DFT results

At the DFT (PBE) level, ordered Sn0.4Si0.6 [R3m] shows a formation energy per atom of 0.16 eV/atom.

According to PET-OMat-S (machine-learned potential), Al2N5ScY2 [C2/m] has a lowest ω_opt(Γ) (< 0 if imaginary) of -204.5 cm-1.

According to PW91, Cd3S6W [Fm-3m] has an electronic DOS in a window of about ±0.2 eV centered on the Fermi energy of 0.823 states/eV per atom.

At the DFT (PBE) level, Mg2PdZn [P4/mmm] shows an electronic DOS in a window of about ±0.2 eV centered on the Fermi energy of 0.310 states/eV per atom.

At the DFT (PBEsol) level, LuBiIn2O6 [P-3m1] shows a D_calc of 8.162 g/cc, a nearest-neighbor distance averaged over all atoms of 2.156 Å, a lattice parameter a of 3.646 Å, a unit-cell edge length c of 12.54 Å and an avg. NN distance at the Lu site (6 neighbors) of 2.294 Å.

At the HSE06 hybrid DFT level, WMoO4 [P-6m2] (-1% uniaxial strain along [1-100]) shows a computed direct gap Eg,dir of 2.024 eV.

According to HSE06 hybrid DFT, potassium hexahydridoplatinate(IV) (K2PtH6) [Fm-3m] (+2.4% isotropic strain within the (110) plane) has a computed energy gap of 4.99 eV.

In the lab, unstrained CuGaI4 (I-4) shows a volume of 35.91 Å³/atom (diffraction). At the DFT (PBE) level, CuGaI4 [I-4] (+1.5% isotropic strain within the (001) plane) shows a V/N of 42.7 Å³/atom.